Crystal  Space group  Case  Method  Remark  Result  experiment
SnGeSi2O8  Pm  neutral Ge-on-Si antisite (site 2 of 2), 48-atom cell, from the pure elements  DFT-PBEsol  -  energy of formation 2.85 eV  -
zinc-blende HgSe  F-43m  (110) surface, 15.5 Å film  hybrid DFT (HSE06)  -  calculated Eg^dir 0.678 eV  bulk HgSe (F-43m): band gap = 0.0 eV (zero-gap material)
ZnHgMgTe₃  No. 156  -  DFT-PBEsol  without LO-TO splitting  ω_max(Γ) 259 cm⁻¹  -
Mg2Zn5CdO8  P1  -  r²SCAN+rVV10  -  hole effective mass mh* harmonically averaged over directions 0.786 mₑ  -
AuAsTe₂  No. 156  (11-20) face, slab thickness = 4.7 Å  PET-OMAD-S (machine-learned potential)  doubtful  surface formation energy 0.14 J m-2  -
zinc-blende aluminium antimonide  -  (110) face, slab thickness = 10.9 Å  hybrid DFT (HSE06)  -  ionisation energy 5.28 eV  ionisation energy = 5.22 eV ((110) face)
NbBiSn₂O₆  No. 146  -  MS2  -  hole effective mass mh* harmonically averaged over directions 0.561 mₑ  -
PbSi₄Ge₅  No. 119  (100) face, slab thickness = 6.1 Å  DFT-PBE  -  calculated E_gap 0.00 eV  -
CdHgZnTe3  P3m1  Ga substituting for Cd, 1 in 4  optB88-vdW  doubtful: the moment doesn't fit the electron count, so bands are partly filled on this k-mesh  total magnetization of the cell 0.611 μB; maximum site-projected spin moment 0.121 μB  -
ordered Ge₀.₇₅Si₀.₂₅  No. 156  neutral Ge monovacancy (site 6 of 9), 48 atoms per supercell  DFT (r2SCAN)  doubtful  total magnetization of the cell 0.223 μB; maximum site-projected spin moment 0.065 μB  -
15R-carborundum  -  neutral C monovacancy (site 4 of 5), 40 atoms per supercell  DFT-PBEsol  -  average nearest-neighbor outward relaxation at the defect site 0.002 angstrom; maximum host-atom displacement 0.075 angstrom  -
Ce₂NAs  No. 166  (11-20) face, slab thickness = 7.5 Å  DFT (r2SCAN)  doubtful  D(E) averaged from about 0.2 eV below to about 0.2 eV above EF 2.864 states/eV per atom  -
PbHfBa₂O₆  No. 123  -  DFT-PBEsol  -  unit-cell edge length a 5.955 angstrom; lattice constant c 4.224 angstrom; ρ 8.383 g/cm3; mean nearest-neighbour distance 2.255 angstrom; average distance from Ba to its 12 nearest neighbors 2.981 angstrom  -
ScLiS₂  No. 166  (11-20) face, slab thickness = 7.4 Å  optB88-vdW  doubtful: it includes the strain energy of another functional's geometry  surface formation energy 1.04 J m-2  -
Co₄ZrCaSi₄  No. 12  (010) face, slab thickness = 5.7 Å  DFT (r2SCAN)  -  D(E) averaged from about 0.2 eV below to about 0.2 eV above EF 0.682 states/eV per atom  -
ZrSiC₂  No. 156  vanadium at the Zr position (site 3 of 3), dopant: V, 16.7%  HSEsol  -  total magnetization of the cell 1 μB; maximum site-projected spin moment 0.938 μB  -
carbon  No. 69  two-dimensional (2D) nanosheet, 1L  rev-vdW-DF2  -  mean nearest-neighbour distance 1.425 angstrom; thickness d from the bottommost to the topmost atom 0.000 angstrom; unit-cell edge length a 2.468 angstrom  -
rhombohedral elemental bismuth  No. 166  neutral H interstitial, relative to the pure elements, supercell of 32 atoms  DFT (LDA)  doubtful: it includes the strain energy of another functional's geometry  energy of formation 0.63 eV  -
ZnCd₃Mg₂O₆  No. 12  -  revPBE  -  mean atomic volume 12.0 Å^3/atom  -
MoNb₂TiN₄  No. 164  -  PET-MAD-S 1.6 (machine-learned potential)  -  formation energy per atom -1.24 eV/atom  -
CoRuTaTi  No. 99  (110) face, slab thickness = 6.5 Å  DFT-PBE  -  surface formation energy 2.14 J m-2  -
NaNO2  Imm2  S substituting for N, 1 in 8  DFT-PBE  doubtful: it includes the strain energy of another functional's geometry  substitutional energy -1.08 eV  -
ordered AlP₀.₄As₀.₆  No. 119  (100) face, slab thickness = 7.9 Å  DFT (LDA)  -  conduction band minimum below the vacuum level 4.35 eV  -
Al2BN3  -  sheet  DFT-PBEsol  -  formation energy per atom -0.90 eV/atom  -